Computed values

With r2SCAN, we obtain for tetragonal Sc2GaAlN4 [#82] (+3% [110] uniaxial strain) a volume of 13 Å³/atom.
Calculations on monoclinic Sc4P2Se3 [#12] with PBEsol yield a volume of 22 Å³/atom.
Calculations on PtCd15 [P-6m2] with rVV10 yield a density of states within about 0.4 eV of the Fermi level of 0.262 states/eV per atom.
Measurements on unstrained WO3 (P21/c) find a refractive index of 2.5 (single crystal, 298 K, mean of principal indices, modified Chaulnes method). With TPSSh, we obtain for tetragonal WO3 [#130] (+1.5% [001] uniaxial strain) an onset of strong absorption (10 per μm) of 2.674 eV, a refractive index at 589 nm of 2.812, an extinction coefficient at 589 nm of 0.043, a refractive index at 193 nm of 1.419 and an extinction coefficient at 193 nm of 1.685.
Calculations on Ti5Cu3Al2 [P3m1] with r2SCAN yield a lattice constant a of 2.844 Å, a lattice constant c of 21.76 Å, a density of 5.273 g/cm³ and a mean distance to the nearest neighbour of 2.668 Å.
With LDA, we obtain for hexagonal Co6BSiGe [#174] (spin polarization neglected) a density of states within about 0.2 eV of the Fermi level of 1.597 states/eV per atom.
With HSE06+D3(BJ), we obtain for monoclinic C2H6Br2SSe [#14] a calculated band gap of 3.4 eV.
Calculations on triclinic C18H12N4 [#2] with r2SCAN+D3(BJ) (remark: doubtful) yield a hole mass (harmonic mean over directions) of 0.780 m_e.
With r2SCAN+rVV10, we obtain for trigonal Ba3La6CoCu2 [#162] (P-31m-ordered, unlike-pair fraction 33%) an energy of formation of 0.1 eV/atom.
Calculations on In2AlBP4 [Amm2] with TPSS yield a volume of 21 Å³/atom.
Calculations on orthorhombic LaPtPd2Ga2 [#65] (biaxially strained by -2.4% in the (010) plane) with PET-OMat-S (machine-learned potential) yield a volume of 18 Å³/atom.
With PBEsol, we obtain for monoclinic Cs2PuO2Br4 [#12] a density of 4.989 g/cm³, a mean distance to the nearest neighbour of 2.584 Å, a lattice constant a of 12.19 Å, a lattice constant b of 7.896 Å, a lattice constant c of 6.080 Å and a β of the conventional cell of 101.5 °.
Calculations on FeSi-type PtAl (+1.5% axial strain along [110] at fixed cross-section) with HSE06 yield a density of states within about 0.2 eV of the Fermi level of 0.159 states/eV per atom, an energy relative to the unstrained cell of 3.056 meV/atom and a uniaxial stress, positive in tension of 4.488 GPa.
In experiments on FeCl2 (R-3m), the saturation moment per atom is 1.467 μB (single crystal, in a saturating field, 4.2 K, saturation magnetisation above the metamagnetic transition). Calculations on rhombohedral FeCl2 [#166] with r2SCAN+rVV10 yield a net moment of 1.3 μB/atom.
Calculations on tetragonal Sc2Hf2CoIrCu2 [#115] (biaxially strained by +4.5% in the (100) plane) with PET-OMat-S (machine-learned potential) yield an energy relative to the unstrained cell of 37.90 meV/atom and a mean in-plane stress, positive in tension of 7.470 GPa.
With r2SCAN+D3(BJ), we obtain for Ga2Al4As5P [P3m1] (remark: doubtful: it includes the strain energy of another functional's geometry) an energy of formation of -0.6 eV/atom.